Calculated properties

r2SCAN+U predicts that tetragonal MnO6Ti2 (No. 136) has a calculated energy band gap of 1.28 eV.

HSE06 hybrid DFT gives DyBiO2Cl2 (P4mm) (remark: 4f levels left out) a calculated energy band gap of 3.85 eV.

In experiments on PtS2 (P-3m1), the band gap is 0.95 eV. HSE06 hybrid DFT gives PtS2 (Fd-3m) a calculated energy band gap of 2.11 eV.

HSE06 hybrid DFT gives tetragonal BiO3Sm3 (No. 136) (remark: 4f levels left out) a calculated energy band gap of 0.53 eV.

r2SCAN+U gives tetragonal MgNiO2 (No. 131) a calculated energy band gap of 3.70 eV.

When Zn3WN4 (Pmn21) is measured, the band gap is 4.0 eV (powder, diffuse reflectance). HSE06 hybrid DFT gives Zn3WN4 (Pmn21) a calculated energy band gap of 3.85 eV.

r2SCAN+U+rVV10 predicts that CuTaCOF6 (P213) has a calculated energy band gap of 4.27 eV.

In experiments on NaNbO3 (Pbcm), the band gap is 3.4 eV (approximate typical value). r2SCANh gives ilmenite-type NaNbO3 a calculated energy band gap of 5.48 eV.

HSE06 hybrid DFT gives In4SeS3 (Pm) a calculated energy band gap of 1.63 eV.

Experiment gives As2SeTe2 (amorphous) an optical gap of 1.2 eV (absorption gap extrapolated to 0 K). HSE06 hybrid DFT gives monoclinic As2SeTe2 (No. 14) a calculated energy band gap of 1.13 eV.

Experiment gives Mg2O4Si (Pnma) a band gap of 8.8 eV (forsterite, olivine, approximate). HSE06 hybrid DFT gives forsterite (Mg2O4Si) (No. 62) a calculated energy band gap of 6.78 eV.

r2SCAN meta-GGA predicts that monoclinic AuLaO4Pd (No. 15) has a calculated energy band gap of 0.70 eV.